{"formula": "ScAu", "sg": "Pm-3m", "xc": "LAK", "formation energy [eV/atom]": -0.74, "measured": "formation enthalpy -152 kJ/mol"}
{"formula": "h-HoMnO3", "xc": "MS2", "formation energy [eV/atom]": -2.86}
{"formula": "D024 HfPd3", "xc": "vdW-DF2", "formation energy [eV/atom]": -0.79, "measured": "formation enthalpy -354 kJ/mol, or -0.9172 eV/atom (powder, direct synthesis calorimetry)"}
{"formula": "orthorhombic PdSe2", "sg": "Pbca", "xc": "PBEsol", "formation energy [eV/atom]": -0.30}
{"formula": "LaNiO2", "sg": "P4/mmm", "xc": "r²SCAN+D3", "formation energy [eV/atom]": -2.48}
{"formula": "omeiite (OsAs2)", "sg": "Pnnm", "xc": "PBE0", "formation energy [eV/atom]": -0.39}
{"formula": "CsTmCdTe3", "sg": "Cmcm", "xc": "PBEsol", "formation energy [eV/atom]": -1.05}
{"formula": "LiNbO3-type LiTaO3", "xc": "LDA", "formation energy [eV/atom]": -3.02, "measured": "formation enthalpy -1419.2 kJ/mol (hexagonal, 298 K)"}
{"formula": "wurtzite MgTe", "sg": "P63mc", "xc": "r²SCAN0", "formation energy [eV/atom]": -1.16, "measured": "formation enthalpy -208 kJ/mol (wurtzite (B4), 298 K)"}
{"formula": "CoFe2O4", "sg": "Imma", "xc": "rev-vdW-DF2", "formation energy [eV/atom]": -1.29, "measured": "CoFe2O4 (cubic, Fd-3m): formation enthalpy -1088.7 kJ/mol, or -1.6119 eV/atom (298 K)"}
{"formula": "A15 Nb3Ge", "xc": "HSE06+D3", "formation energy [eV/atom]": -0.45}
{"formula": "AlB2-type NbB2", "sg": "P6/mmm", "xc": "PET-MAD (a learned potential that was trained on r²SCAN), at its own relaxed structure and not DFT's", "formation energy [eV/atom]": -0.78, "measured": "formation enthalpy -180 kJ/mol (give or take 0.016, one of five measurements, from −0.60 to −0.85 eV, at 298 K)"}
{"formula": "demicheleite-(Cl) (BiSCl)", "xc": "revPBE+D3", "formation energy [eV/atom]": -0.79, "measured": "formation enthalpy -208 kJ/mol, or -0.717 eV per atom (give or take 0.023, at 298 K, from decomposition pressures)"}
{"formula": "CsIO3", "sg": "R3m", "xc": "RPBE", "formation energy [eV/atom]": -0.81, "measured": "CsIO3 (phase not stated): formation enthalpy -526.3 kJ/mol, or -1.091 eV/atom (298 K)"}
{"formula": "Gd2O3", "sg": "Ia-3", "xc": "rev-vdW-DF2", "formation energy [eV/atom]": -3.65, "measured": "formation enthalpy -1817 kJ/mol"}
{"formula": "ScCo2", "sg": "Fd-3m", "xc": "LDA", "formation energy [eV/atom]": -0.44, "measured": "formation enthalpy -97.49 kJ/mol (powder, direct synthesis calorimetry)"}
{"formula": "livingstonite HgSb4S8", "xc": "vdW-DF3-opt2", "formation energy [eV/atom]": -0.28}
{"formula": "eta-AuSn4", "sg": "Ccce", "xc": "HSEsol", "formation energy [eV/atom]": -0.04, "measured": "AuSn4 (phase not stated): formation enthalpy -9.25 kcal/mol (298.15 K)"}
{"formula": "cotunnite-type SnCl2", "sg": "Pnma", "xc": "PBE+D3", "formation energy [eV/atom]": -1.15, "measured": "formation enthalpy -325.1 kJ/mol, or -1.123 eV/atom (298 K)"}
{"formula": "alpha-SbO2", "xc": "rVV10", "formation energy [eV/atom]": -1.46, "measured": "formation enthalpy -214 kcal/mol for Sb2O4, or -1.55 eV/atom (orthorhombic, 298 K)"}
{"formula": "SiP2O7", "sg": "Pa-3", "xc": "PBE+D3", "formation energy [eV/atom]": -2.28}
{"formula": "γ-CsPbI3", "sg": "Pnma", "xc": "r²SCAN", "formation energy [eV/atom]": -1.19, "measured": "formation enthalpy -538.9 kJ/mol (solution calorimetry in DMSO)"}
{"formula": "blue vitriol (CuSO4·5H2O)", "xc": "PBE0", "formation energy [eV/atom]": -1.12, "measured": "formation enthalpy -2279.7 kJ/mol for CuSO4(H2O)5 (chalcanthite, 298 K)"}
{"formula": "DyAs", "sg": "Fm-3m", "xc": "r²SCAN+D4", "formation energy [eV/atom]": -1.82, "measured": "formation enthalpy -78.1 kcal/mol, or -1.69 eV/atom (NaCl structure)"}